With DFT-r2SCAN, we obtain for Pd₁₈Tl₂In₂₅ (R3m) (pair in the far arrangement) a lattice constant a of 13.73 Å, a lattice constant c of 16.64 Å and a shortest distance between the two Tl atoms of 5.563 Å.
Calculations on the (112̄0) ScMoO₂ surface (R3̄m) (4.5 Å thick film) with r2SCAN+rVV10 (remark: doubtful: a missing or small moment may come from starting with too little spin, or none) yield a surface energy of 1.1 J/m².
With HSEsol, we obtain for MnWN₂ (P6₃/mmc) a largest spin moment on one atom of 4.062 μB.
With MS0, we obtain for substitutional Cr on the Fe site (Cr_Fe) in EuFe₄Sb₁₂ (Im3̄) (site fraction 1/8) (remark: not the ground state; doubtful) a density of states within about 0.4 eV of the Fermi level of 0.405 states/eV per atom, a spin polarisation near the Fermi level of 74.92 %, a net spin moment of the cell of 14 μB and a largest spin moment on one atom of 6.630 μB.
Calculations on Co₃Cu (R3̄m) with DFT-PBEsol yield a volume of 11 Å³ per atom.
Calculations on the (100) SnS surface (I4/m) (11.1 Å thick film) with HISS yield a calculated smallest direct gap of 2.372 eV. As measured, bulk SnS (orthorhombic, Pnma) has a smallest direct gap of 1.3 eV (bulk).
With HSE06+D3(BJ), we obtain for substitutional Ti on the Bi site (Ti_Bi) (next to 3 S and 3 Te) in Bi₂S₂Te (R3m) (site fraction 1/14) (remark: doubtful: the result may have an error that comes from the set-up or the analysis) a calculated widest gap near the Fermi level of 0.691 eV.
With DFT-r2SCAN, we obtain for Fe₅Co₃PdNi (P4mm) (remark: doubtful: it relaxed to a cell whose proportions differ from the given one's by over 8%) a bulk modulus of 188 GPa.
With r2SCAN+rVV10, we obtain for the (100) Cs₂CuMnCl₆ surface (I4/mmm) (14.4 Å thick film) (remark: doubtful: it includes the strain energy of another functional's geometry) a surface energy of 0.3 J/m².
Calculations on Au13Ag3 (Amm2) with DFT-r2SCAN (remark: doubtful) yield a density of states within about 0.4 eV of the Fermi level of 0.253 states/eV per atom.
Calculations on Y₉ZrIn₆ (P1) (middle pair) with DFT-PBEsol yield a density of states within about 0.4 eV of the Fermi level of 1.016 states/eV per atom and an interaction energy of the pair (negative for attraction) of 0.629 eV.
With MS2, we obtain for a neutral C interstitial in Hf2SnSb3 (P-4m2) (24-atom cell) a density of states within about 0.4 eV of the Fermi level of 0.313 states/eV per atom.
Calculations on substitutional Ga on the Cu site (Ga_Cu) in FePt₆Cu (P4/mmm) (site fraction 1/4) with DFT-PBEsol yield a lattice constant a of 3.860 Å, a lattice constant c of 7.685 Å, a mean distance from the doped site to its 12 nearest neighbours of 2.738 Å and a change in volume per atom of 0.526 %.
Calculations on Ti₃Mn₅ (Im3̄m) with MACE-MPA-0 (machine-learned potential) yield a formation energy of -0.2 eV per atom.
Calculations on the (101̄0) La₂Ir surface (P3̄m1) (3.6 Å thick film) with MGGAC yield a density of states within about 0.2 eV of the Fermi level of 1.700 states/eV per atom.
With DFT-PBEsol, we obtain for substitutional As on the S site (As_S) in BaCoSO (P2₁/m) (site fraction 1/8) (remark: doubtful: the moment doesn't fit the electron count, so bands are partly filled on this k-mesh) a net spin moment of the cell of 0.638 μB and a largest spin moment on one atom of 1.738 μB.
Calculations on the (100) PtAg₂ surface (P2/m) (20.8 Å thick film) with DFT-PBEsol yield a density of states within about 0.2 eV of the Fermi level of 0.419 states/eV per atom.
With DFT-PBEsol, we obtain for a neutral Al-site vacancy (V_Al) (site 3 of 3) in Al₃PAs₂ (C2) (48-atom cell, μi = μi(pure element)) (remark: doubtful) a formation energy of 4.3 eV.
With DFT-r2SCAN, we obtain for a neutral Se-site vacancy (V_Se) in IrGeSe (P1̄) (36-atom cell, μi = μi(pure element)) a formation energy of 3.6 eV.
With r2SCAN+rVV10, we obtain for the (110) NbNiSn surface (F4̄3m) (12.6 Å thick film) a work function of 4.7 eV.
Calculations on Sr₃TaNbO₈ (R3m) with AM05 yield a volume of 16 Å³ per atom.
Calculations on the (101) surface of Hf4ZrCu (P4/mmm) (12.1 Å film) with DFT-PBEsol yield a work function of 3.6 eV.
Calculations on substitutional Br on the O site (Br_O) (4-fold site) in alpha-Zn₃V₂O₈ (site fraction 1/16) with DFT-HSE06 (remark: doubtful) yield a calculated widest gap near the Fermi level of 2.588 eV. In the lab, undoped Zn3V2O8 (Cmce) shows a band gap of 2.96 eV (powder, UV-vis absorption edge with integrating sphere).
Calculations on La₂FeSnO₆ (R3̄) with WC (remark: not the ground state) yield a largest spin moment on one atom of 3.559 μB.
With DFT-r2SCAN, we obtain for Ta substituting for Ti (site 1 of 2) in Ti2MoC3 (Pnma) (1 in 16) a substitution energy of 0.6 eV.
With OFR2, we obtain for V₂Ir₃Zn (P4/mmm) (remark: doubtful: it includes the strain energy of another functional's geometry) a formation energy of -0.5 eV per atom.
With DFT-PBEsol, we obtain for the (10-11) surface of W7Co6 (R-3m) (4.1 Å film) a density of states within about 0.2 eV of the Fermi level of 1.507 states/eV per atom.
Calculations on the (010) SnGeSeTe surface (R3m) (4.2 Å thick film) with HISS yield an electron affinity of 3.7 eV.
Calculations on substitutional Na on the Ru site (Na_Ru) in RuAl₂ (I4/mmm) (site fraction 1/9) with PET-OMat-S (machine-learned potential) yield a substitution energy of 4.4 eV.
Calculations on a sheet of 4H-AgI (P63mc) (4 layers) with DFT-r2SCAN yield a hole mass (harmonic mean over directions) of 0.531 m_e.
With B3LYP, we obtain for Mn₂HfWO₈ (Cmmm) (remark: not the ground state) a calculated widest gap near the Fermi level of 2.308 eV, a calculated gap between filled and empty levels of 2.308 eV and a largest spin moment on one atom of 3.720 μB.
Calculations on a neutral Ga-site vacancy (V_Ga) (4-fold site) in Ca₂ZnGa₃Al₄ (P4̄m2) (30-atom cell, μi = μi(pure element)) with vdW-DF2 (remark: doubtful: it includes the strain energy of another functional's geometry) yield a formation energy of 0.0 eV.